We ran DFT-PBEsol on C substituting for N (site 3 of 4) in Hf7ZrN8 (space group P-1) (1 in 16) and found that its density of states within about 0.4 eV of the Fermi level is 0.304 states/eV per atom. We ran DFT (r2SCAN) on B substituting for C (next to 2 Hf and 4 Zr) in HfZr6C2N5 (space group Imm2) (1 in 4) and found that its substitution energy is 0.86 eV. We ran OFR2 on Sc2Ir6B (space group Fm-3m) and found that its calculated band gap is 0.00 eV. We ran r²SCAN+rVV10 on PdTe5 (space group P2/m) and found that its density of states within about 0.4 eV of the Fermi level is 0.400 states/eV per atom. We ran MACE-MPA-0 (machine-learned potential) on CaZrAs2O8 (space group C2/m) and found that its bulk modulus is 58 GPa. We ran rVV10 on CaTlTeI (space group R3m) and found that its lowest optical phonon at the zone centre (negative if imaginary) is 46.99 cm⁻¹. When Ta on the Zr site (TaZr) in Zr2WTiTe8 (space group P-1) (1 in 6) is calculated with r²SCAN+SOC (remark: doubtful: it includes the strain energy of another functional's geometry), the substitution energy is 1.68 eV. When F on the O site (FO) (next to 3 Lu) in La2LuScO6 (space group P-6m2) (1 in 24) is calculated with DFT (r2SCAN) (remark: doubtful: the cell, or its vacuum, may be too small for this result), the substitution energy is 0.81 eV. We ran DFT-PBEsol on ScV2 (space group I4/mmm) and found that its bulk modulus is 115 GPa. As measured, bulk BaMgBiF (LaOAgS-type (1111) tetragonal, P4/nmm) has a band gap of 0.9 eV (powder, diffuse reflectance). When a (100)-oriented BaMgBiF surface (space group P4/nmm) (7.0 Å film) is calculated with HISS+SOC, the calculated smallest direct gap is 0.856 eV. We ran r²SCAN-L on a neutral vacancy on the Ir sublattice (VIr) in BaIrRhP2 (space group I-4m2) (25-atom cell, from the pure elements) (remark: doubtful: it includes the strain energy of another functional's geometry) and found that its formation energy is 1.44 eV. We ran r²SCAN+SOC on a neutral vacancy on the Nb sublattice (VNb) in Nb2WMo (space group P4/mmm) (32-atom cell, from the pure elements) and found that its formation energy is 4.94 eV. Experimentally, undoped ScCuO2 (3-layer polytype, R-3m) has an optical gap of 3.88 eV (powder, UV-vis absorption spectra). When Ge on the O site (GeO) in delafossite ScCuO2 (space group R-3m) (1 in 14) is calculated with hybrid DFT (HSE06), the calculated widest gap near the Fermi level is 1.326 eV and the calculated gap between filled and empty levels is 0.716 eV. When Al4PAsSb2 (space group Amm2) is calculated with OFR2, the formation energy is -0.35 eV per atom. We ran PET-OMat-S (machine-learned potential) on In on the Ga site (InGa) in Co3GaAl3 (space group R-3m) (1 in 4) and found that its substitution energy is 1.04 eV. We ran DFT-PBEsol on Cd on the In site (Cd_In) in InVSe2 (space group P-6m2) (1 in 9) and found that its density of states within about 0.4 eV of the Fermi level is 0.522 states/eV per atom.